According to r²SCAN+U, tetragonal La3Ni2O7 (LNO327) (I4/mmm) has an average volume per atom of 12.5 Å³ per atom. Measurements on La3Ni2O7 (Cmcm) find a volume of 12.56 Å³/atom (diffraction). According to r²SCAN+U+rVV10, monoclinic sodium manganese chloride (Na2Mn5Cl12) (C2/m) has an average volume per atom of 24.2 Å³ per atom. According to r²SCAN, monoclinic cesium iridium oxide (Cs4IrO4) (C2/m) has an average volume per atom of 24.8 Å³ per atom. According to GGA-PBE, orthorhombic Zr-Ti-W compound Zr2TiW3 (Cmcm) has an average volume per atom of 18.6 Å³ per atom. According to r²SCAN+rVV10, monoclinic strontium lanthanum iodide (Sr2LaI7) (P21/m) has an average volume per atom of 45.1 Å³ per atom. At the r²SCAN level, 1:2 ordered perovskite barium magnesium tantalum oxide shows an average volume per atom of 13.7 Å³ per atom. When it is measured, the volume is 13.65 Å³/atom (diffraction). According to r²SCAN+D4, trigonal yttrium bismuth chloride (YBiCl6) (P-3) has an average volume per atom of 24.6 Å³ per atom. According to r²SCANh, orthorhombic KMn4AsS3 (Amm2) has an average volume per atom of 26.3 Å³ per atom. At the r²SCANh level, rhombohedral Rb2TiTeO6 (R3) shows an average volume per atom of 15.8 Å³ per atom. At the r²SCAN+rVV10 level, monoclinic BeP2O5F2 (C2/c) shows an average volume per atom of 11.7 Å³ per atom. At the r²SCAN level, tetragonal europium rhodium germanide (EuRhGe) (I41md) shows an average volume per atom of 21.9 Å³ per atom. At the r²SCAN level, Ag2SrGeS4 (Pmn21) shows an average volume per atom of 24.1 Å³ per atom. According to r²SCAN, orthorhombic silver manganese fluoride (AgMnF3) (Pnma) has an average volume per atom of 13.4 Å³ per atom. According to r²SCAN+rVV10, orthorhombic ZrAsBr (Pmmn) has an average volume per atom of 26.7 Å³ per atom. According to GGA-PBE, monoclinic cesium tungsten fluoride (Cs2WF6) (C2/m) has an average volume per atom of 20.6 Å³ per atom. At the GGA-PBE level, tetragonal CsAuCl4 (caesium tetrachloroaurate) (I4/mcm) shows an average volume per atom of 38.1 Å³ per atom. According to r²SCAN+U, cubic cerium zinc fluoride (CeZnF6) (Fm-3m) has an average volume per atom of 18.2 Å³ per atom. According to r²SCAN+U+rVV10, rhombohedral indium chromium oxide (InCrO3) (R3c) has an average volume per atom of 10.9 Å³ per atom. According to r²SCAN, trigonal strontium copper sulfide (Sr10Cu2S7) (P-3m1) (no spin) has an average volume per atom of 29.9 Å³ per atom. At the r²SCAN level, monoclinic sodium silver tantalum oxide (NaAg2TaO4) (P2/c) shows an average volume per atom of 14.3 Å³ per atom. According to r²SCAN, rhombohedral LiScO2 (lithium scandium oxide) (R-3m) has an average volume per atom of 10.1 Å³ per atom. At the r²SCAN+rVV10 level, monoclinic sodium lithium aluminum fluoride (NaLi2AlF6) (Pc) shows an average volume per atom of 9.6 Å³ per atom. At the HSE06 level, rutile-type beryllium difluoride shows an average volume per atom of 7.7 Å³ per atom. In experiments on BeF2 (P6222), the volume is 12.43 Å³/atom (diffraction). At the r²SCAN level, cubic rubidium potassium magnesium fluoride (RbKMg2F6) (Fm-3m) shows an average volume per atom of 12.9 Å³ per atom.